crystal  symmetry  system  functional  remark  result  observed
Nb  -  -  PBEsol  -  unit-cell edge length a 3.271 Å; crystallographic density D_x 8.820 g/cc; nearest-neighbor distance averaged over all atoms 2.832 Å; Nb–neighbour distance averaged over the 8 closest atoms 2.832 Å  a = 3.301 Å (bcc, 298 K), density 8.57 g/cm³ (at STP)
Al3CoTaTi  Amm2, #38  (010) surface plane, 3.8 Å film  LDA  -  net spin moment 0.00 Bohr magnetons per atom  -
MoTaSe4  Pmmn, #59  isolated sheet, 3 layers  PBE+D3(BJ)  -  nearest-neighbor distance averaged over all atoms 2.554 Å; vertical height h between the lowest and highest atoms 15.99 Å; avg. interlayer spacing 6.302 Å  -
NaKTe  Pnma, #62  (001) surface plane, 4.6 Å film  r2SCAN  -  ionization energy 3.26 eV  -
GaAlP2  Pmc21  (010) surface, 13.3 Å film  r2SCAN  -  E_surf 0.94 J/m2  -
TaMoS4  Pm  -  PBE+D3(BJ)  -  average volume per atom 17.8 Å3/atom  -
TaMoAs2I2  Cm  sheet, 1 layer  PBE+D3(BJ)  -  ΔE_f 0.02 eV atom⁻¹  -
CuPt-ordered AlInP2  -  (11-20) surface plane, 10.1 Å film  HSE06@PBE  -  calculated energy band gap 1.78 eV  Al0.5In0.5P (alloy, F-43m): smallest direct gap 2.61 eV (film, 6e+17 carriers per cm³, p-type cladding layer in laser structure, photoreflectance)
ZrO2  P42/nmc  (100) surface, 10.8 Å film  HSE06@PBE  -  ionization energy 6.95 eV  -
Ge3SSeTe  P3m1, #156  (11-20) surface plane, 5.9 Å film  PBEsol  -  calculated energy band gap 0.48 eV  -
SnSiGe2  P3m1, #156  (11-20) surface plane, 6.2 Å film, hydrogen-capped  PBEsol  -  CBM depth below vacuum 3.22 eV  -
Pb3SiGe2Sn2  Fmm2, #42  -  PBEsol  -  Pb–neighbour distance averaged over the 4 closest atoms 2.810 Å  -
Ge3Sn3N8  R-3m, #166  aluminum at the tin position (AlSn), 1 in 6  r2SCAN  -  calculated max. energy gap near E_F 1.132 eV; calculated energy of the lowest unoccupied state relative to the highest occupied state 0.000 eV  -
TiZrSr2O6  I4/m, #87  (100) surface plane, 11.2 Å film  PBEsol  -  E_surf 1.10 J/m2  -
LuRbSe2  R-3m, #166  (11-20) surface plane, 4.2 Å film  HSE06@PBE  -  ionization energy 5.65 eV  -
PtO2  P63mc  sheet, 2 layers  PBE0@PBE  -  CBM depth below vacuum 4.77 eV  -
HfTiMo2C4  C2/m  -  PET-OMAD-S (machine-learned potential)  -  Hill shear modulus 174.8 GPa; polycrystalline Young's modulus (Hill) 432.1 GPa; Hill-averaged Poisson ratio 0.236; v_L (polycrystal) 7.433 km/s; v_t (polycrystal) 4.368 km/s; Debye temperature Θ_D from the average sound velocity 656.9 K  -
wurtzite ZnSe  P6_3mc, #186  (10-10) surface plane, 14.0 Å film  HSE06@PBE  -  calculated energy band gap 2.47 eV  bulk ZnSe (wurtzite, P63mc): band gap 2.8 eV
Al  -  slab model of the (110) surface, about 10 Å thick, with Ni for the outermost Al  PBEsol  -  DOS within ~0.2 eV of E_F 0.497 states/eV per atom  -
GaB5P3As3  P3m1, #156  lead at the boron position (PbB) (site 3 of 5), 1 in 15  GFN1-xTB (tight binding)  -  DOS within ~0.4 eV of E_F 0.075 states/eV per atom  -
BiSb3Se2Te4  -  neutral missing tellurium atom (VTe) (site 1 of 4) in a sheet, 20-atom cell  PBE  doubtful  CBM depth below vacuum 4.22 eV  -
chalcopyrite AgGaSe2  I-42d  -  MACE-MPA-0 (machine-learned potential)  -  ω_max(Γ) of the simulation cell 215.1 cm-1  -
Ga2InPSb2  P3m1, #156  tellurium at the antimony position (TeSb) (next to 3 Ga and 1 In), 1 in 8  LDA  -  DOS within ~0.4 eV of E_F 0.144 states/eV per atom  -
InSbSeTe2  R3m, #160  isolated sheet, 1 layer  PBEsol  doubtful  ionization energy 4.92 eV  -
Al3Ru2  -  slab model of the (001) surface, about 7 Å thick, with Ge for the outermost Al  PBEsol  doubtful  DOS within ~0.2 eV of E_F 0.560 states/eV per atom  -
PtPdTe4  P21/c  neutral Pd-on-Pt antisite, 24-atom cell  LDA  -  calculated energy of the lowest unoccupied state relative to the highest occupied state 0.000 eV  -
Hf2LaKO6  Imm2, #44  -  SevenNet-0 (machine-learned potential)  -  ΔE_f -3.32 eV atom⁻¹  -
chalcopyrite CdSiAs2  I-42d, #122  -  HSE06@PBE  -  calculated energy band gap 1.37 eV  band gap 1.55 eV (chalcopyrite)
Al4In  I4/mmm, #139  -  PBE  -  average volume per atom 18.7 Å3/atom  -
SC16 GaAs  Pa-3  (001) surface, 10.6 Å film  PW91  doubtful: it includes the strain energy of another functional's geometry  E_surf 0.43 J/m2  GaAs (zinc-blende, F-43m): surface energy 0.86 J/m² ((110) face)
Ge2SSe  P2_1/m, #11  isolated sheet, 4 layers  HSE06@PBE  -  ionization energy 5.02 eV  Ge2SSe (alloy, Pnma): ionisation energy 5.6 eV (XPS)
corundum-type In2O3  R-3c  Sn substituting for In, 1 in 12  PBE  doubtful: it includes the strain energy of another functional's geometry  energy of substitution 0.36 eV  -